Simulation summary

We ran r2SCAN on PdBrF in P3m1 and found that its ΔEf is -0.90 eV atom⁻¹.
When RbLaTc2O6 in Pmma is calculated with r2SCAN, the ΔEf is -2.29 eV atom⁻¹.
We ran r2SCAN on Tl2Cu2SnS4 in Ibam and found that its density is 6.28 g/cm³, its signed distance to the hull of all other phases (positive above) is 35 meV/atom and its cohesive energy of the solid is 3.42 eV atom⁻¹.
We ran r2SCAN on Na2RuO3 in C2/m and found that its ΔEf is -1.53 eV atom⁻¹.
We ran constrained RPA (on r2SCAN's bands without spin) on CuHCl2F in Pnma (bands: r2scan) and found that its cRPA Hubbard U for the frontier d bands is 2.7 eV, its U_cRPA/W for the frontier d states is 4.96 and its ion-to-ion electron-transfer cost over the orbitals' spread due to hopping is 6.15.
When GdNiSi in Pnma is calculated with r2SCAN, the density is 7.83 g/cm³, the signed distance to the hull of all other phases (positive above) is 22 meV/atom, the cohesive energy of the solid is 5.20 eV atom⁻¹ and the N(EF) is 0.63 per eV per atom.
We ran HSE06 on monoclinic Dy2O3 in C2/m (remark: 4f levels left out) and found that its calculated band gap is 5.56 eV. Measurements on Dy2O3 (Ia-3) find a band gap of 4.9 eV.
We ran PBE on vanadium monoboride (VB) in Pnma and found that its V/N is 9.1 Å3/atom. Experimentally, VB (Cmcm) has a volume of 9.16 Å³/atom (295 K, diffraction).
We ran PBE on LiNbO3-type magnesium metastannate and found that its V/N is 11.5 Å3/atom.
We ran r2SCAN+rVV10 on GdCu2Ge2 in I4/mmm and found that its V/N is 16.7 Å3/atom.
When Hg3TeI4 in P1 is calculated with HSE06, the calculated direct band gap is 2.10 eV.
We ran r2SCAN+rVV10 on MnAs2S4 in Ibam and found that its magnetic moment is 0.00 Bohr magnetons per atom.
When WOBr3 in P42/mnm is calculated with r2SCAN+U+rVV10, the ΔEf is -1.02 eV atom⁻¹. When WOBr3 (phase not stated) is measured, the formation enthalpy is -527 kJ/mol (single crystal).
We ran HSE06 on KTl3F6 in Fm-3m and found that its ΔEf is -2.05 eV atom⁻¹.
When KBi2O3I in P6mm is calculated with r2SCAN+rVV10, the magnetic moment is 0.00 Bohr magnetons per atom.
We ran r2SCAN on ThMnGa3 in P42/mmc and found that its maximum magnetic moment on an individual atom is 3.65 μB, its saturation magnetisation μ_0M_s is 0.42 T, its absolute value of the spin polarization at EF is 10 % and its energy change from FM to the most stable non-FM ordering is 28 meV per magnetic atom.
When Sc6Tl2B in P-3m1 is calculated with r2SCAN, the magnetic moment is 0.10 Bohr magnetons per atom.
When SrCdO2 in Pmmm is calculated with HSE06, the ΔEf is -1.88 eV atom⁻¹.
When RbVF4 in P4/mbm is calculated with r2SCAN+U, the density is 3.81 g/cm³ and the signed distance to the hull of all other phases (positive above) is 7 meV/atom.
We ran r2SCAN on LiWF5 in P4/n and found that its calculated direct band gap is 1.06 eV.
When Lu3Pt5Si in P-62m is calculated with PBE, the density is 15.26 g/cm³, the signed distance to the hull of all other phases (positive above) is 28 meV/atom, the cohesive energy of the solid is 6.14 eV atom⁻¹ and the N(EF) is 0.47 per eV per atom.
When CsBi2CuS4 in Cmc21 is calculated with PBE, the ΔEf is -0.56 eV atom⁻¹.
We ran r2SCAN+rVV10 on La2NiBi4 in P-4m2 and found that its V/N is 29.2 Å3/atom.
When CrVN2 in Pmm2 is calculated with r2SCAN+rVV10, the density is 6.15 g/cm³, the signed distance to the hull of all other phases (positive above) is 87 meV/atom, the cohesive energy of the solid is 5.67 eV atom⁻¹ and the N(EF) is 0.50 per eV per atom.
When Fr2InBr5 in P4/mmm is calculated with r2SCAN+rVV10, the density is 4.90 g/cm³ and the signed distance to the hull of all other phases (positive above) is 26 meV/atom.
When CuMnVO4 in Cmcm is calculated with r2SCAN+U, the density is 4.79 g/cm³ and the signed distance to the hull of all other phases (positive above) is 23 meV/atom.
We ran PBE on lutetium(III) chloride (LuCl3) in R-3 and found that its magnetic moment is 0.00 Bohr magnetons per atom.
We ran r2SCAN on EuTiNb2N4 in P-3m1 and found that its maximum magnetic moment on an individual atom is 6.50 μB, its saturation magnetisation μ_0M_s is 0.90 T, its absolute value of the spin polarization at EF is 91 % and its energy change from FM to the most stable non-FM ordering is 13 meV per magnetic atom.
When IrVO4 in P2_1 is calculated with r2SCAN, the density is 8.37 g/cm³, the cohesive energy of the solid is 5.65 eV atom⁻¹ and the N(EF) is 0.06 per eV per atom.
When Na2VTeO6 in Ima2 is calculated with r2SCAN, the density is 4.16 g/cm³, the signed distance to the hull of all other phases (positive above) is 102 meV/atom and the cohesive energy of the solid is 4.47 eV atom⁻¹.
We ran r2SCAN+rVV10 on nickel aluminum oxide (NiAl2O4) in Imma and found that its density is 4.55 g/cm³, its signed distance to the hull of all other phases (positive above) is 18 meV/atom and its cohesive energy of the solid is 6.14 eV atom⁻¹. In experiments on NiAl2O4 (Fd-3m), the density is 4.45 g/cm³ (293 K).
When TiReB in Cmcm is calculated with r2SCAN, the calculated band gap is 0.00 eV.